DFT results

PET-MAD-S 1.6 (machine-learned potential) run on ordered Hf0.5Zr0.5B [#123] finished: elastic constant C44 = 81.06 GPa, Poisson's ratio (Hill average) = 0.250, longitudinal speed of sound in a polycrystal = 5.821 km/s, transverse speed of sound in a polycrystal = 3.359 km/s, elastic Debye temperature = 456.1 K
DFT-LDA run on LiH (lithium hydride) [#225], +2% [111] uniaxial strain finished: energy relative to the unstrained cell = 0.840 meV/atom, uniaxial stress, positive in tension = 2.149 GPa
GW (G0W0 from PBE) run on ordered AlP0.5As0.5 [#31], +1.6% (001) biaxial strain, out-of-plane dimension fixed finished: calculated smallest direct gap = 2.377 eV
GGA-PBEsol run on Nb2O5 (niobia) [#25], under biaxial strain of -1% in the (010) plane finished: hole mass (harmonic mean over directions) = 1.934 m_e, energy relative to the unstrained cell = 3.995 meV/atom, mean in-plane stress, positive in tension = -4.880 GPa
GGA-PBE run on rock-salt niobium(IV) carbide [#225], 10 GPa finished: density = 8.014 g/cm³, mean distance to the nearest neighbour = 2.215 Å, shortest distance from Nb to another atom = 2.215 Å [experimental value: NbC (rock-salt, Fm-3m) at ambient pressure: density = 7.6 g/cm³]
rVV10 run on Be2Hf2AlSb (beryllium hafnium aluminum antimonide) [#187], under biaxial strain of -0.8% in the (0001) plane finished: density of states within about 0.2 eV of the Fermi level = 0.143 states/eV per atom
GGA-PBEsol run on ThIrPb [P-62m] finished: calculated band gap = 0.00 eV
HSE06@PBE run on In4AlGaTe6 (indium aluminum gallium telluride), sheet (remark: doubtful) finished: ionization potential = 5.80 eV
BLYP run on M'-yttrium orthotantalate, 5 GPa finished: mean electron effective mass = 1.82 electron masses
r2SCAN meta-GGA run on PbZrO3 [Amm2], +1% uniaxial strain along [010] finished: hole mass (harmonic mean over directions) = 0.608 m_e, energy relative to the unstrained cell = 0.797 meV/atom, uniaxial stress, positive in tension = 1.890 GPa
rSCAN run on NaPSeTe [#156], 1.5 GPa finished: calculated smallest direct gap = 0.217 eV
MACE-MPA-0 (machine-learned potential) run on Pt2Si3 (platinum silicide) [#194], -2.25% (0001) biaxial strain, out-of-plane dimension fixed finished: energy relative to the unstrained cell = 19.18 meV/atom, mean in-plane stress, positive in tension = -8.922 GPa
GGA-PBEsol run on Ni6MoSi6 (nickel molybdenum silicide) [#191] finished: density of states within about 0.4 eV of the Fermi level = 0.417 states/eV per atom
GGA-PBEsol run on GeSSe [#10], at the lattice parameters of SnSSe finished: calculated band gap = 0.00 eV
revTPSS run on ordered Mg0.5Hg0.25Zn0.25O [#123], under biaxial strain of +1.5% in the (100) plane finished: density of states within about 0.2 eV of the Fermi level = 0.088 states/eV per atom
GGA-PBE run on MoCl3 (molybdenum(III) chloride), sheet, ε_biax = +1.2% in plane finished: largest spin moment on one atom = 0.776 μB
SevenNet-l3i5 (machine-learned potential) run on AlNbO4 (aluminum orthoniobate) [#115], 6 GPa finished: volume = 9.9 Å³ per atom
WC run on ordered Hf0.5Zr0.5SSe, sheet finished: calculated smallest direct gap = 0.528 eV
MACE-MPA-0 (machine-learned potential) run on VFe3N (vanadium iron nitride) [#123], under biaxial strain of -0.5% in the (110) plane finished: volume = 10.9 Å³ per atom
GGA-PBEsol run on Sn2WReS8 (tin tungsten rhenium sulfide) [#25] (remark: doubtful: the cells may differ in a second way, such as a distortion that only some of them made, so their differences needn't come from the stated change) finished: volume = 19.9 Å³ per atom
PET-OMAD-S (machine-learned potential) run on ordered In0.8Ga0.2As0.2Sb0.8 [#160] finished: formation energy = -0.09 eV per atom
DFT-LDA run on ordered W0.5Mo0.5Se2 [#187], under biaxial strain of +2% in the (0001) plane finished: hole mass (harmonic mean over directions) = 0.778 m_e
GGA-PBEsol run on Ba2AsVO6 [#38] (remark: doubtful: the k-mesh, or the interpolation on it, may be too coarse) finished: net magnetic moment = 0.07 μB per atom
GGA-PBE run on rock-salt silver monobromide finished: volume = 24.9 Å³ per atom [experimental value: volume = 24.07 Å³/atom (diffraction)]
DFT-LDA run on ordered Zn0.5Hg0.5S0.5Te0.5 [#160] finished: formation energy = -0.35 eV per atom
GGA-PBEsol run on Y2ScInN4 [R3m], +1.2% biaxial strain in the (11-20) plane (remark: doubtful) finished: mean electron effective mass = 0.35 electron masses
GGA-PBE run on Ni (nickel) [#225] finished: net magnetic moment = 0.66 μB per atom [experimental value: saturation moment per atom = 0.6 μB (bulk value)]
GGA-PBEsol run on ordered BaZr0.5Ti0.5O3 [#123], under biaxial strain of -2.4% in the (001) plane (remark: doubtful) finished: hole mass (harmonic mean over directions) = 1.156 m_e, energy relative to the unstrained cell = 19.75 meV/atom
r2SCAN+D3(BJ) run on ordered MgGe0.5Si0.5O3 [#146], under biaxial strain of -3.6% in the (0001) plane finished: hole mass (harmonic mean over directions) = 1.553 m_e
GGA-PBE run on Er-Ti-Ni compound Er2Ti2Ni15 [#166] finished: formation energy = -0.32 eV per atom
PBE+D3 run on K2NaAlF6 (dipotassium sodium aluminum hexafluoride) [#225], under biaxial strain of +3% in the (110) plane finished: calculated band gap = 6.64 eV
SevenNet-0 (machine-learned potential) run on TiVS3Se [#156] (remark: doubtful: it includes the strain energy of another functional's geometry) finished: formation energy = -0.95 eV per atom